Calculated properties

PBEsol+DMFT gives a (100)-oriented surface of orthorhombic RuFeSi (Cmcm, no. 63) (7.6 Å thick film) a long-time d-shell moment in the paramagnet (maximum over sites) of 2.059 Bohr magnetons and a largest equal-time local magnetic moment of any d shell of 2.467 Bohr magnetons.
DFT-LDA gives neutral Va_Ga (12-fold site) in tetragonal UCoGa5 (P4/mmm, no. 123) (pure-element reservoirs, 28-atom supercell) (remark: doubtful) a formation enthalpy of 2.3 eV.
SG4 predicts that a (10-10)-oriented surface of trigonal Ba6NiCu (P-31c, no. 163) (13.2 Å thick film) (remark: doubtful: it includes the strain energy of another functional's geometry) has a surface formation energy of 0.4 J/m².
WC predicts that the (110) surface of Co2AlSi (Fm-3m) (7.9 Å film) has a near-Fermi-level density of states (DOS, window half-width ≈ 0.2 eV) of 0.529 states/eV per atom and a highest spin moment of any atom of 0.000 Bohr magnetons.
DFT (PBEsol) predicts that a (11-20)-oriented surface of trigonal MnFe4Co (P3m1, no. 156) (6.1 Å thick film) (remark: doubtful) has a mean nearest-neighbour distance of 2.338 Å, a film thickness (nucleus to nucleus) of 4.955 Å and a shortest interatomic distance of 2.297 Å.
DFT-LDA gives Fe substituting for Te in hexagonal GaTe (P63/mmc) (1 in 16) (remark: doubtful: it includes the strain energy of another functional's geometry) a ΔE_sub of 4.3 eV.
DFT (r2SCAN) gives tetragonal CaAg2Ge2 (I4/mmm, no. 139) a cell parameter a of 4.316 Å, a c-axis length of 10.93 Å, a mass per unit volume of 6.542 g/cc, a mean nearest-neighbour distance of 2.673 Å and a shortest interatomic distance of 2.395 Å. When CaAg2Ge2 (I4/mmm) is measured, a = 4.33, c = 10.93 Å (diffraction).
DFT (r2SCAN) predicts that neutral Va_O in rhombohedral Sr2ScRuO6 (R-3, no. 148) (simulation box of 30 atoms) (remark: not the ground state) has an average outward displacement of the defect's nearest neighbors of 0.079 Å and a maximum host-atom displacement of 0.441 Å.
DFT (PBEsol) gives a neutral C vacancy in Cr3CAs (Cmcm) (30-atom cell) (remark: not the ground state) a near-Fermi-level density of states (DOS, window half-width ≈ 0.4 eV) of 1.039 states/eV per atom, a spin polarization near EF of 3.23 %, a total magnetization of the cell of 7.046 Bohr magnetons and a highest spin moment of any atom of 0.743 Bohr magnetons.
r2SCAN+SOC predicts that the (100) surface of CaRu2C2 (I4/mmm) (7.5 Å film) has a surface formation energy of 1.5 J/m².
SevenNet-0 (machine-learned potential) predicts that Ti substituting for Sc in ScInGaN3 (Cc) (1 in 6) has a ΔE_sub of 0.1 eV.
PET-MAD-S 1.6 (machine-learned potential) gives orthorhombic Zr10Cu4InGa (Cmmm, no. 65) (remark: doubtful: it relaxed to a cell whose proportions differ from the given one's by over 8%) an E_form of -0.2 eV per atom.
EAM (force field) predicts that monoclinic Ni4Cu (C2/m, no. 12) has a volume per atom of 11 Å³ per atom.
HSE06+D3 gives monoclinic TeSePtS6 (Cm, no. 8) a mass per unit volume of 4.753 g/cc, a mean nearest-neighbour distance of 2.387 Å, a cell parameter a of 11.97 Å, a cell length b of 3.543 Å, a c-axis length of 10.86 Å and a conventional unit cell angle β of 115.7 degrees.
HSEsol gives a (110)-oriented surface of tetragonal La4AgIn (P4/mmm, no. 123) (8.3 Å thick film) an electron work function of 3.1 eV.
DFT (PBEsol) predicts that Fe2NiGa (P4/mmm) has a near-Fermi-level density of states (DOS, window half-width ≈ 0.4 eV) of 0.786 states/eV per atom, a spin polarization near EF of -42.23 % and a highest spin moment of any atom of 2.357 Bohr magnetons.
AM05 gives Hf_W in monoclinic WAs2 (C2/m, no. 12) (1/12 substitution) (remark: doubtful: it includes the strain energy of another functional's geometry) a ΔE_sub of -1.8 eV.
vdW-DF2 gives neutral O_i in tetragonal BaAg2F8 (I422, no. 97) (pure-element reservoirs, 33-atom supercell) (remark: doubtful: it includes the strain energy of another functional's geometry) a formation enthalpy of 1.5 eV.
BEEF-vdW predicts that monoclinic ZrTiNi4Te6 (Pm, no. 6) has a volume per atom of 25 Å³ per atom.
HSEsol predicts that orthorhombic V2Cr2GaSe8 (Imm2, no. 44) has a net magnetic moment μ of 0.7 Bohr magnetons per atom.
DFT (PBEsol) gives the (100) surface of RuPS (P21/c) (16.0 Å film) a calculated band gap of 0.5 eV.
HSEsol predicts that a (001)-oriented surface of orthorhombic Ti5NbAl6 (Immm, no. 71) (17.8 Å thick film) has a near-Fermi-level density of states (DOS, window half-width ≈ 0.2 eV) of 0.499 states/eV per atom.
optPBE-vdW gives a (010)-cut slab of Ti4Fe2As3 (thickness ≈ 11 Å, indexed as {10-10} in the underlying hexagonal cell, Zr substituted for the outermost Ti) a net magnetic moment μ of 0.3 Bohr magnetons per atom.
hybrid DFT (HSE06) gives tetragonal CsLiCl2 (P4/nmm, no. 129) an E_form of -2.0 eV per atom.
DFT (r2SCAN) gives orthorhombic Pt5Cu7 (Cmmm, no. 65) a calculated band gap of 0.0 eV.
hybrid DFT (HSE06) predicts that orthorhombic In2NbVO8 (Amm2, no. 38) has a calculated band gap of 4.9 eV.
hybrid DFT (HSE06) predicts that a (001)-oriented surface of tetragonal Rh8Ni (I4/mmm, no. 139) (3.8 Å thick film) has a calculated band gap of 0.0 eV.
hybrid DFT (HSE06) predicts that neutral Si_Bi in orthorhombic Sc5Si2Bi (Fmmm, no. 69) (simulation box of 32 atoms) has a near-Fermi-level density of states (DOS, window half-width ≈ 0.4 eV) of 0.853 states/eV per atom.
hybrid DFT (HSE06) gives neutral Va_Mn in orthorhombic MgMnSn4 (Fmmm, no. 69) (pure-element reservoirs, 24-atom supercell) (remark: doubtful: it includes the strain energy of another functional's geometry) a formation enthalpy of 0.6 eV.
hybrid DFT (HSE06) gives a (010)-oriented surface of orthorhombic Ga2Al3As4Sb (Imm2, no. 44) (6.1 Å thick film) a calculated lowest direct bandgap of 0.968 eV.
hybrid DFT (HSE06) predicts that Ba3Ti2O6 (I4/mmm) has a near-Fermi-level density of states (DOS, window half-width ≈ 0.4 eV) of 0.226 states/eV per atom.
HSE12s predicts that Hf_Co (site 1 of 2) in C14 TaCo2 (1/24 substitution) has a near-Fermi-level density of states (DOS, window half-width ≈ 0.4 eV) of 0.446 states/eV per atom, a spin polarization near EF of 20.89 %, a total magnetization of the cell of 53.68 Bohr magnetons and a highest spin moment of any atom of 2.457 Bohr magnetons.